Calculated properties

According to PBEsol0, InAlFe3Si3 in P-1, No. 2 (+2% equibiaxial strain in (001)) (remark: doubtful) has a computed band gap of 1.55 eV.
At the DFT (PBEsol) level, IrNi7 in Fm-3m (remark: doubtful) shows a net magnetic moment μ of 0.50 Bohr magnetons per atom.
According to DFT (r2SCAN), FeRh5 in P4/mmm, No. 123 (pressurized to 15 GPa) (remark: not the ground state) has a net magnetic moment μ of 0.50 Bohr magnetons per atom.
According to TASK, MgCdSn2O4 in Pmm2 has a computed band gap of 1.13 eV.
At the rev-vdW-DF2 level, Mo2Ta2S7Te in P3m1, No. 156 (ε_[1-100] = -0.5%, uniaxial) shows an electronic density of states near the Fermi level (within about 0.4 eV) of 0.373 states/eV per atom, a strain energy of 0.283 meV per atom and a uniaxial stress σ (positive in tension) of -0.875 GPa.
According to DFT (r2SCAN), MgTe in F-43m (-4.5% uniaxial strain along [111]) has a cell volume per atom of 33.0 A^3/atom. Experiment gives unstrained MgTe (P63mc) a volume of 33.00 Å³/atom (diffraction).
According to hybrid DFT (HSE06), AgAu2Sb in P4/mmm (on the lattice of InAu2Sb) (remark: doubtful) has an electronic density of states near the Fermi level (within about 0.2 eV) of 0.290 states/eV per atom and a mean Fermi velocity ⟨v_F⟩ of 12.42 10⁵ m/s.
At the SevenNet-l3i5 (machine-learned potential) level, calcium titanium sulfide (CaTiS3) in Pm-3m, No. 221 shows a cell volume per atom of 21.5 A^3/atom.
At the hybrid DFT (HSE06) level, Pb4SSeTe2 in P4mm shows a crystal density of 7.883 g/cm3 and a mean nearest-neighbour (NN) spacing of 3.025 angstrom.
At the hybrid DFT (HSE06) level, NiLaO3 in Imma, No. 74 shows a cell volume per atom of 11.0 A^3/atom. In experiments on NiLaO3 (R-3c), the volume is 11.30 Å³/atom (diffraction).
At the DFT (r2SCAN) level, MAX-phase InZr2N (ε_[0001] = +1%, uniaxial) shows an electronic density of states near the Fermi level (within about 0.2 eV) of 0.403 states/eV per atom, a strain energy of 0.956 meV per atom and a uniaxial stress σ (positive in tension) of 1.732 GPa.
According to DFT (r2SCAN), Ba2Co3P3 in Immm has a computed band gap of 0.00 eV.